| Compound | Space group | System | Theory | Remark | Result | measured |
|---|---|---|---|---|---|---|
| tetragonal LaRu₂Si₂ | I4/mmm, no. 139 | - | r2SCAN | - | volume 17.9 Å³/atom | - |
| tetragonal TiNb₂In | P4₂/mmc, no. 131 | - | AM05 | - | calculated band gap 0.00 eV | - |
| monoclinic Mg₂GeO₄ | C2/m, no. 12 | on the lattice of Mg2SnO4 | HSE06 | doubtful: a control may not isolate what it is meant to, or may not be quite as described | electron effective mass 0.34 m_e | - |
| tetragonal SnGe₄SiN₈ | I4̄, no. 82 | - | PBEsol | - | elastic Debye temperature 579.9 K | - |
| orthorhombic Ta₂C | Pnma, no. 62 | - | r2SCAN | - | density of states within about 0.4 eV of the Fermi level 0.223 states/eV per atom | - |
| CaAu4In2 | I4/mmm | -1% biaxial strain in the (100) plane | TASK | - | calculated band gap 0.00 eV | - |
| rhombohedral Ca₃CdO₄ | R3̄m, no. 166 | - | r2SCAN | - | volume 13.7 Å³/atom | - |
| rhombohedral Ti₃MoSi₄C₈ | R3m, no. 160 | - | PET-OMat-S (machine-learned potential) | - | shear modulus (Hill average) 73.12 GPa; Young's modulus (Hill average) 193.2 GPa; elastic constant C11 321.1 GPa; elastic constant C12 111.9 GPa; elastic constant C13 95.61 GPa; elastic constant C33 374.0 GPa | - |
| monoclinic AgAlS₂O₈ | C2/m, no. 12 | - | MACE-MPA-0 (machine-learned potential) | - | formation energy -1.73 eV/atom | - |
| monoclinic Au₂CuIn₂ | C2/m, no. 12 | - | vdW-DF-cx+SOC | - | density of states within about 0.2 eV of the Fermi level 0.302 states/eV per atom | - |
| triclinic C₁₀H₁₂P₂O₄ | P1̄, no. 2 | at 0.5 GPa | HSEsol | - | calculated band gap 4.63 eV | - |
| trigonal GeSnS₂Te₂ | P3̄m1, no. 164 | on the lattice of HfSnS2Te2 | HSE06+D3(BJ) | - | density of states within about 0.2 eV of the Fermi level 0.227 states/eV per atom | - |
| tetragonal Ca₂MgAu₄Ga₃ | P4̄m2, no. 115 | - | HSE06 | doubtful: it includes the strain energy of another functional's geometry | formation energy -0.58 eV/atom | - |
| tetragonal TaW₄ | I4/m, no. 87 | - | r2SCAN | - | calculated band gap 0.00 eV | - |
| monoclinic Ta₂V₂CrRh | Cm, no. 8 | - | r2SCAN | - | density 11.70 g/cm³; mean distance to the nearest neighbour 2.611 Å; lattice constant a 8.647 Å; lattice constant b 8.666 Å; lattice constant c 5.165 Å; β of the conventional cell 114.8 ° | - |
| triclinic Na₂H₁₆SO₁₂ | P1̄, no. 2 | +2.25% biaxial strain in the (001) plane | rVV10 | - | volume 8.8 Å³/atom | unstrained Na2H16SO12 (P-1): volume 8.45 Å³/atom (293 K, diffraction) |
| tetragonal Mn₂NiSi | I4/mmm, no. 139 | - | vdW-DF | - | magnetic moment 0.77 μB/atom | - |
| tetragonal KCu₂PO₄ | I4̄2m, no. 121 | - | MACE-MPA-0 (machine-learned potential) | - | lowest optical phonon at the zone centre (negative if imaginary) -81.93 cm⁻¹ | - |
| rhombohedral Cd₄Hg₃S₆Se | R3m, no. 160 | - | HSE06 | doubtful: it includes the strain energy of another functional's geometry | formation energy -0.52 eV/atom | - |
| orthorhombic InAsSTe₂ | Imm2, no. 44 | - | PBEsol | doubtful | density of states within about 0.2 eV of the Fermi level 0.382 states/eV per atom | - |
| Rb2FeO4 | Cmcm | spins alternating (001) planes | MS2 | - | largest spin moment on one atom 1.163 μB | - |
| tetragonal FeRh₄ZnPb₂ | P4/mmm, no. 123 | - | rVV10 | - | density of states within about 0.2 eV of the Fermi level 0.613 states/eV per atom; spin polarisation near the Fermi level -49.16 %; shear modulus (Hill average) 37.73 GPa; Young's modulus (Hill average) 104.1 GPa; elastic constant C11 170.4 GPa; elastic constant C12 125.1 GPa | - |
| monoclinic Rb₂Co₂O₃F₂ | Cm, no. 8 | - | PBE+U | - | lattice constant a 11.89 Å; lattice constant b 8.473 Å; lattice constant c 6.796 Å; β of the conventional cell 94.10 ° | - |
| rhombohedral SrPbF₆ | R3̄, no. 148 | - | HSE06 | - | volume 22.2 Å³/atom | SrPbF6 (P42/mmc): volume 15.20 Å³/atom (diffraction) |